Calculated properties

rhombohedral La$_2$GeTe (R$\bar{3}$m, rhombohedral)
functional: r2SCAN+rVV10
crystal density: 6.10 g/cm^3
energy relative to competing phases: -10 meV per atom
cohesive energy of the solid: 5.25 eV/atom
density of states at the Fermi level: 0.09 per eV per atom

monoclinic LaAuO$_3$ (C2/m, monoclinic)
functional: HSE06
magnetization M: 0.00 μ_B/atom

Mn5AuSn2 (P4/mmm)
functional: r2SCAN
volume per atom: 17.3 Å3/atom

tetragonal LaIrPtAl$_2$ (I4mm, tetragonal)
functional: PBE
crystal density: 9.84 g/cm^3
energy relative to competing phases: 18 meV per atom
cohesive energy of the solid: 5.77 eV/atom
density of states at the Fermi level: 0.59 per eV per atom

orthorhombic TlTaS$_3$ (Cmc2$_1$, orthorhombic)
functional: r2SCAN
ΔE$_f$: -0.91 eV/atom

rhombohedral LiMgNi$_2$H$_6$ (R$\bar{3}$m, rhombohedral)
functional: the learned potential PET-OMATPES, at its own relaxed structure and not DFT's
V (MLIP-relaxed): 6.99 Å3/atom
formation energy from geometry optimization with a machine learning interatomic potential alone: -0.272 eV/atom
energy above the convex hull after relaxation with a machine-learned potential alone: -16 meV per atom

monoclinic antimony(V) oxide (C2/c, monoclinic)
functional: diffusion Monte Carlo on cohesion (with LDA's fixed nodes, against r2SCAN+rVV10)
diffusion Monte Carlo correction to the cohesive energy: -0.07 eV/atom

monoclinic BiGaO$_3$ (Cm, monoclinic)
functional: r2SCAN+rVV10
ΔE$_f$: -1.73 eV/atom

tetragonal ZnCrSe$_2$ (I$\bar{4}$2d, tetragonal)
functional: PBE
largest atomic magnetic moment: 3.39 Bohr magnetons
magnetisation μ$_{0M}$: 0.49 T
abs(P(E$_F$)): 100 %
magnetic energy difference ΔE = E$_{other}$ − E$_{FM}$ (lowest-energy other order): 62 meV per magnetic atom

rhombohedral LaZnNS (R3m, rhombohedral)
functional: r2SCAN+rVV10
volume per atom: 23.3 Å3/atom

tetragonal Ti$_2$Bi (I4/mmm, tetragonal)
functional: r2SCAN
compression modulus: 75 GPa

LiLuO2 (P3m1)
functional: HSE06
magnetization M: 0.00 μ_B/atom

V2O3(OH) (Pm)
functional: r2SCAN+rVV10
largest atomic magnetic moment: 1.24 Bohr magnetons
magnetisation μ$_{0M}$: 0.57 T
abs(P(E$_F$)): 100 %
magnetic energy difference ΔE = E$_{other}$ − E$_{FM}$ (lowest-energy other order): 63 meV per magnetic atom

LuAP (LuAP)
functional: a calculation of Ce³⁺'s light (PBEsol ΔSCF and a learned potential's force constants)
width per band of the emission doublet of trivalent cerium at 300 K: 288 meV

orthorhombic W$_2$IrB$_2$ (Immm, orthorhombic)
functional: PBE
volume per atom: 11.5 Å3/atom

triclinic NbSeOF$_7$ (P1, triclinic)
functional: r2SCAN+D4
crystal density: 3.53 g/cm^3
energy relative to competing phases: 9 meV per atom

cubic potassium calcium fluoride (Pm$\bar{3}$m, cubic)
functional: PBE0
theoretical energy gap: 9.06 eV
expt.: KCaF3 (Pnma): band gap = 10.86 eV

WIrP (P-62m), no spin
functional: r2SCAN
modulus of elasticity in shear: 134 GPa
elastic modulus: 347 GPa

monoclinic RuC$_3$O$_3$Cl$_2$ (C2/m, monoclinic)
functional: r2SCAN+rVV10
volume per atom: 17.8 Å3/atom

LaGd3O4Cl4 (Amm2)
functional: r2SCAN
crystal density: 6.26 g/cm^3
energy relative to competing phases: 8 meV per atom
cohesive energy of the solid: 6.12 eV/atom

tetragonal ScTi$_4$C$_5$ (I4/m, tetragonal)
functional: PBE
volume per atom: 10.6 Å3/atom

orthorhombic potassium trichlorostannate (Pnma, orthorhombic)
functional: HSE06
theoretical smallest valence-to-conduction band separation at the same k-point: 4.12 eV

MgIrGa2 (Fm-3m)
functional: PBE
volume per atom: 15.4 Å3/atom

monoclinic CuTe$_2$I (P2$_1$/c, monoclinic)
functional: PBE
ΔE$_f$: -0.12 eV/atom